## MgMnCo2 (P4/mmm)
PBEsol+DMFT results
calculated energy gap: 0.00 eV

## MnP-type WP (Pnma), +2% uniaxial strain along [100], other dimensions held
DFT (PBEsol) results
bulk resistivity at room temperature: 38.5 μΩ cm
experimental value: unstrained WP (orthorhombic MnP-type (B31), Pnma): resistivity 40 μΩ cm (single crystal, 295 K, four-probe resistivity)